Calculations on a Br6CrCs2Li(11-20) slab in P-3m1 (film 11.2 angstroms in thickness) with HSE06 yield a total magnetic moment per atom of 0.30 Bohr magnetons per atom.

With r2SCAN+SOC, we obtain for Ca3Ge2In4 in P31m a mean density of states in a window of roughly ±0.4 eV centred on EF of 0.343 states/eV per atom.

With HSE06, we obtain for chalcopyrite-type ZGP a bulk modulus of 83 GPa. As measured, ZnGeP2 (I-42d) has a bulk modulus of 79 GPa (energy-dispersive x-ray diffraction in a diamond anvil cell).

With OFR2, we obtain for Cd2K2STe2 in C2/m a harmonic mean of the directional hole effective masses of 0.532 m_0.

Calculations on BaCaP2Zn in Cmc2_1 with PET-OMat-S (machine-learned potential) yield an isotropic shear modulus μ (Hill approximation) of 31.05 GPa, a Hill-averaged Young's modulus of 76.50 GPa, a Poisson's ratio (Voigt–Reuss–Hill average) of 0.232, a longitudinal wave velocity of the polycrystalline aggregate of 4.717 km/s, a speed of sound (shear waves, polycrystal) of 2.787 km/s and a Debye temperature from elastic constants of 313.1 K.

With HSE06, we obtain for Si_Sb (site 2 of 4) in Al3AsGa2Sb4 in P1 (1 in every 12 substituted) a calculated largest energy gap near the Fermi level of 1.111 eV and a calculated occupied-unoccupied gap of 0.000 eV.

With SevenNet-0 (machine-learned potential), we obtain for an Al2CoFe4(0001) slab in R-3m (film 5.8 angstroms in thickness) a surface energy of 2.83 J m-2.

Calculations on AsLa6P2Te3 in P-1 with SCAN+rVV10 yield a mean density of states in a window of roughly ±0.4 eV centred on EF of 0.400 states/eV per atom.

With r2SCAN, we obtain for CoInNiZr in F-43m a mean density of states in a window of roughly ±0.4 eV centred on EF of 0.287 states/eV per atom, a spin polarization ratio near the Fermi energy of 39.33 % and a maximum site-projected spin moment of 1.598 Bohr magnetons.

With PBEsol, we obtain for AuCNb2 in R3m a Debye temperature from elastic constants of 347.4 K.

Calculations on Ga_Ni in Ba3NiO4 in R-3c (1 in every 4 substituted) with EV93 yield a calculated largest energy gap near the Fermi level of 0.794 eV and a calculated occupied-unoccupied gap of 0.000 eV.

Calculations on Te_Se (site 1 of 7) in a sheet of Ga6In2SSe7 (1 in every 14 substituted) with PBEsol+D3(BJ) yield an ionization potential of 5.52 eV.